First-principles data

HSE06 predicts that the Br6CsMnSc(11-20) surface [P312, trigonal] (3.4 Å film) has a largest single-site spin moment (m_max) of 4.527 Bohr magnetons. r2SCAN predicts that vanadium-site Ir (Ir_V) (site 1 of 2) in InO4V-I (1 in 4) (remark: doubtful: the result may have an error that comes from the set-up or the analysis) has a largest single-site spin moment (m_max) of 0.803 Bohr magnetons. PBEsol gives Li-site Pb (PbLi) in LiMnO2 [Fddd, orthorhombic] (1 in 8) (remark: doubtful: two programs disagree under PBEsol) a largest single-site spin moment (m_max) of 4.097 Bohr magnetons. PBEsol predicts that Cu2FeS4Si [Pmn21, orthorhombic] has a largest single-site spin moment (m_max) of 3.012 Bohr magnetons. As measured, Cu2FeS4Si (Pmn21) has an ordered moment of 2.9 μB (for Fe, 2 K, neutron powder diffraction).